{"compound": "Gd2W2O9", "space_group": "P21/c", "system": "(010) slab", "method": "r2SCAN+U", "surface energy [J/m²]": 0.9}
{"compound": "chalcopyrite silver gallium diselenide", "space_group": "I-42d", "system": "gap: HSE06, wavelength: 589, thickness: 500", "method": "r2SCAN with independent particles and HSE06's gap, at long wavelengths", "long-wave refractive index by independent particles": 2.68, "long-wave birefringence by independent particles": 0.037, "lab value": "refractive index 2.6 (chalcopyrite, mid-infrared), size of the birefringence 0.033 (single crystal, negative uniaxial)"}
{"compound": "Pd4Sb3Te5", "space_group": "R3", "method": "r2SCAN+rVV10", "energy of formation [eV per atom]": -0.4}
{"compound": "LaGa2Al2", "space_group": "I4/mmm", "system": "(110) slab", "method": "r2SCAN", "work function [eV]": 3.8}
{"compound": "Sc3GeSe2", "space_group": "C2/m", "method": "r2SCAN", "net moment [μB per atom]": 0.0}
{"compound": "PdGeS3", "space_group": "C2/m", "method": "DD-r2SCANH with spin-orbit coupling", "computed band gap [eV]": 2.3}
{"compound": "Cr7Tc", "space_group": "R-3m", "method": "r2SCAN", "largest atomic moment [μB]": 2.31, "magnetisation [T]": 0.00, "size of the spin polarisation at Fermi level [%]": 0.00, "lead of parallel spins over the best other order [meV per magnetic atom]": -233}
{"compound": "Re2RhPt8", "space_group": "C2/m", "system": "interstitial carbon atom", "method": "r2SCAN", "binding energy of one added C atom [eV]": -1.72, "volume that one added C atom takes up [Å³]": 8.7, "change of the cell's net moment with one C atom added [μB]": 0.00}
{"compound": "Hf3V3N", "space_group": "Fd-3m", "system": "no spin", "method": "r2SCAN+rVV10", "volume [Å³ per atom]": 15}
{"compound": "orthorhombic Y3Ge5", "system": "(101) slab", "method": "r2SCAN", "surface energy [J/m²]": 0.9}
{"compound": "yttrium cyanamide (Y2(CN2)3)", "space_group": "C2/m", "method": "HSE06", "computed least direct gap [eV]": 3.77}
{"compound": "Sc8C5", "space_group": "C2/m", "method": "r2SCAN+rVV10", "energy of formation [eV per atom]": -0.6}
{"compound": "La32ON31", "space_group": "Pm-3m", "system": "nonmagnetic calculation", "method": "r2SCAN", "energy of formation [eV per atom]": -1.6}
{"compound": "CaFeO2", "space_group": "P-421m", "system": "(101) surface", "method": "r2SCAN+U", "adsorption energy of NH3 on a metal or metalloid ion [eV]": -0.91}
{"compound": "Ho5Tl4", "space_group": "P63/mcm", "system": "(21-31) slab", "method": "r2SCAN", "surface energy [J/m²]": 1.1}
{"compound": "ZnGaSnSb3", "space_group": "C2221", "method": "r2SCAN+rVV10", "net moment [μB per atom]": 0.0}
{"compound": "YCo3B2", "space_group": "P6/mmm", "system": "(10-11) slab, nonmagnetic calculation", "method": "RPBE", "work function [eV]": 3.8}
{"compound": "LaGaTe2", "space_group": "R-3m", "system": "(10-14) slab", "method": "r2SCAN+rVV10", "semilocal ionisation energy [eV]": 3.91, "semilocal electron affinity [eV]": 3.24}
{"compound": "Ti3AsN", "space_group": "Cmcm", "method": "r2SCAN", "bulk modulus [GPa]": 185}
{"compound": "KSbP2Se6", "space_group": "P21", "system": "(100) slab", "method": "r2SCAN+rVV10", "surface energy [J/m²]": 0.3}
{"compound": "ZnAlSbTe", "space_group": "R3m", "method": "r2SCANh", "net moment [μB per atom]": 0.0}
{"compound": "Ta(NS2)8(AsF6)7F6", "space_group": "C2/m", "method": "rev-vdW-DF2", "density [g/cm³]": 2.90, "energy above competing phases [meV/atom]": 64}
{"compound": "MgCu2", "space_group": "P63/mmc", "method": "r2SCAN", "energy of formation [eV per atom]": -0.1, "lab value": "MgCu2 (Fd-3m): formation enthalpy -38.09 kJ/mol (calorimetry)"}
{"compound": "Sc2GeSe4", "space_group": "Fd-3m", "method": "HSE06", "computed least direct gap [eV]": 1.29}